{"formula": "SiGe", "sg": "P3m1", "case": "-2% uniaxial strain along [0001]", "xc": "GFN1-xTB (tight binding)", "remark": "without LO-TO splitting", "highest Γ-point phonon frequency [cm⁻¹]": 436, "observed": "Si0.5Ge0.5 (diamond-type random alloy, Fd-3m): highest zone-centre phonon 490 cm⁻¹ (film, 300 K, Raman scattering)"}
{"formula": "HgNBr", "sg": "P21/c", "case": "at 4 GPa", "xc": "HSE06@PBE", "calculated minimum vertical band gap [eV]": 1.685}